Q: What does HSE give for Sn2SrSe3 (space group Immm)?
A: The cell volume per atom is 29 Å³ per atom.

When Fe2La2O3S2 (I4/mmm) is measured, the ordered moment is 3.3 μB (anti-Sr2MnO2Mn2Sb2 type, tetragonal, for Fe, 1.8 K, neutron powder diffraction).
Q: What does HSE give for Fe2La2O3S2 (space group I4/mmm)?
A: The largest local spin magnetic moment μ_spin is 3.599 μB.

Experiment gives C2HgN2O2 (Cmce) an optical gap of 4.4 eV (optical measurement).
Task: estimate the LDA result for C2HgN2O2 (space group Cmce).
Answer: calculated smallest valence-to-conduction band gap at the same k-point 3.584 eV

Q: What does GGA-PBEsol give for InScTeS5 (space group P1) (in the InGaTeS5 lattice)?
A: The m_h* (harmonic average over directions) is 1.700 m_0.